## triiron tetraoxide (Fe₃O₄) [C2/m, No. 12]
HSE06 results
theoretical band gap: 0.32 eV

## MgMnAs [P4/nmm, No. 129]
r2SCAN results
formation energy: -0.49 eV/atom

## dilithium tungstate-IV [C2/c, No. 15]
HSE06 results
theoretical least direct gap: 5.58 eV

## CaV₂O₄ [P2₁/m, No. 11]
r2SCAN results
largest atomic moment: 1.41 μB
magnetisation: 0.00 T
lead of parallel spins over the best other order: -73 meV per magnetic atom
measured: CaV2O4 (antiferromagnetic low-temperature phase, P21/c): ordered moment = 1.06 μB (for V, neutron powder diffraction)

## SrAl2O4 [Pnma]
r2SCAN results
theoretical least direct gap: 5.18 eV
measured: SrAl2O4 (P21): optical gap = 6.5 eV (onset of fundamental absorption in VUV spectra)

## K2HgCrF6 [Fm-3m]
r2SCAN+U results
net magnetic moment: 0.40 μB/atom

## CoSnAs₂O₆ [I-42d, No. 122]
r2SCAN+U results
density: 4.56 g/cm³
energy above competing phases: 48 meV/atom

## rock salt caesium fluoride [Fm-3m, No. 225]
r2SCAN results
volume: 27.2 Å³/atom
measured: volume = 27.11 Å³/atom (diffraction)